ordered Hf0.5Ti0.5Nb2Ga3 [C2/m, No. 12] by r2SCAN+SOC (remark: doubtful: it includes the strain energy of another functional's geometry) → enthalpy of formation -0.37 eV per atom
Cu4Ag2Pt [R3m, No. 160] by GGA-PBEsol → enthalpy of formation 0.03 eV per atom
VTa3B4 [Cm, No. 8] by GGA-PBEsol → enthalpy of formation -0.84 eV per atom
SnPtS3Se [Cm], sheet, 1 layer by r2SCAN-L (remark: doubtful: it includes the strain energy of another functional's geometry) → enthalpy of formation -0.45 eV per atom
Sn2Hg3Cs2S8 [P-1, No. 2] by r2SCAN+D3(BJ)-ATM → enthalpy of formation -0.73 eV per atom
WLiRbO4 [I-4, No. 82] by HSE → enthalpy of formation -2.26 eV per atom
Ca3N2 [P-3m1, No. 164] by GGA-PBEsol → enthalpy of formation -0.80 eV per atom; vs measured: Ca3N2 (Ia-3): formation enthalpy -439 kJ/mol (by oxide melt drop solution calorimetry)
NiSc2Mg [P4/mmm, No. 123] by DFT-LDA (remark: doubtful: it includes the strain energy of another functional's geometry) → enthalpy of formation -0.27 eV per atom
LaLi2NaP2 [P-3m1, No. 164] by LDA+SOC → enthalpy of formation -0.98 eV per atom
WRuCu2Al6 [Amm2] by DFT-LDA (remark: doubtful: it includes the strain energy of another functional's geometry) → enthalpy of formation -0.19 eV per atom
PtCs4O4 [C2/m, No. 12] by MACE-MPA-0 (machine-learned potential) → enthalpy of formation -1.19 eV per atom
GaSc3 [Pm-3m, No. 221] by SevenNet-l3i5 (machine-learned potential) → enthalpy of formation -0.34 eV per atom
PtBa6S5 [C2/m, No. 12] by r²SCAN → enthalpy of formation -2.16 eV per atom
Cu3Co3Ni5 [Cm, No. 8] by HSE (remark: doubtful: it includes the strain energy of another functional's geometry) → enthalpy of formation 0.02 eV per atom
In3Ga5Se4S4 [Pm], sheet, 1 layer by r²SCAN (remark: doubtful: it includes the strain energy of another functional's geometry) → enthalpy of formation -0.70 eV per atom
perovskite InBiO3 [Pna21, No. 33] by rSCAN (remark: doubtful: it includes the strain energy of another functional's geometry) → enthalpy of formation -1.58 eV per atom